| formula | symmetry | system | method | theoretical band gap [eV] | experiment |
|---|---|---|---|---|---|
| bismuth(III) oxide | Fdd2 | - | HISS | 2.88 | Bi2O3 (α): band gap = 2.85 eV (indirect) |
| In4NAs3 | P3m1 | at 6 GPa | HISS | 0.00 | - |
| ferroelectric LiNbO3 | R3c | +1% biaxial strain in the (11-20) plane, other dimensions held | DFT-PBEsol | 3.45 | unstrained LiNbO3 (trigonal, R3c): band gap = 4.0 eV |
| La$_2$RbCsO$_4$ | P-6m2 | ε$_{biax}$ = +3% in the (0001) plane, all other strains zero | revM11 | 9.39 | - |
| Ca3Zn3BiAs2H3 | R3 | on the lattice of Ca3Zn3BiSb2H3 | WC | 0.62 | - |
| SnGeSe4 | C2 | -3% uniaxial strain along [100] | LMBJ | 2.27 | - |
| Mg2CdO3 | P-3m1 | -1.6% biaxial strain in the (10-10) plane | revM11 | 9.58 | - |
| ZnHg$_2$Cd$_2$S$_5$ | I-4m2 | - | hybrid DFT (HSE06) | 1.51 | - |
| wurtzite ZnTe | P63mc | +1.2% shear strain between [11-20] and [0001] | DSH | 2.52 | ZnTe (P63mc): band gap = 2.3 eV (nanostructure, micro-photoluminescence of single nanowires at room temperature) |
| CuAg$_2$Si | P4/mmm | - | DFT (r2SCAN) | 0.00 | - |
| BiZnCsBr$_6$ | P312 | - | r2SCAN+D3(BJ) | 3.83 | - |
| SnInAlSrO$_6$ | R3 | biaxial ε$_∥$ = +1%, (11-20) plane | RS-DDH | 5.63 | - |
| hcp Au | P63/mmc | -0.5% uniaxial strain along [11-20] | DFT-PBEsol | 0.00 | unstrained Au (Fm-3m): band gap = 0 eV (a metal, no gap) |
| HfCuZn4 | P6/mmm | on the lattice of HfPdZn4 | hybrid DFT (HSE06) | 0.00 | - |
| In$_3$AuAs$_2$Te$_2$ | P-4m2 | - | LC-ωPBE | 4.29 | - |
| GaAlNAs | Pmc2$_1$ | - | HISS | 1.07 | - |
| V$_2$TiSi$_2$C$_5$ | P3m1 | - | DFT (LDA) | 0.00 | - |
| AuIrTi$_4$ | P4/mmm | - | HISS | 0.00 | - |
| AlInO$_2$ | Cm | - | evGW0@r2SCAN | 1.50 | - |
| KSeO$_2$Br | P2$_1$/m | - | hybrid DFT (HSE06) | 2.72 | - |
| Sc4LaBi3O12 | P1 | - | MGGAC | 3.57 | - |
| NiCo | R-3m | - | hybrid DFT (HSE06) | 0.00 | - |
| perovskite AlTi$_3$C | - | - | GAM | 0.00 | - |
| MoIr4Al3 | P4/mmm | - | PBEsol+SOC | 0.00 | - |
| TaNi$_6$Sb | Cmmm | with the lattice vectors of Ni$_6$BiSb | DFT (r2SCAN) | 0.00 | - |
| Ca$_4$H$_6$BrCl | C2/m | biaxial ε$_∥$ = +0.75%, (010) plane | r2SCAN+D3(BJ) | 2.11 | - |
| MoNb$_3$Ti$_4$N$_4$ | I4mm | - | BEEF-vdW | 0.00 | - |
| AuAgIn | P4/nmm | - | optB88-vdW | 0.00 | - |
| NbMo | Fd-3m | - | hybrid DFT (HSE06) | 0.00 | - |
| Cd$_3$LiRbO$_4$ | Cm | uniaxial [010] strain of +0.5% | hybrid DFT (HSE06) | 2.09 | - |
| BaSrZnSeO6 | F-43m | - | sX-LDA | 2.50 | - |
| AlIn$_3$As$_2$Sb$_2$ | Pmm2 | - | evGW@r2SCAN | 0.57 | - |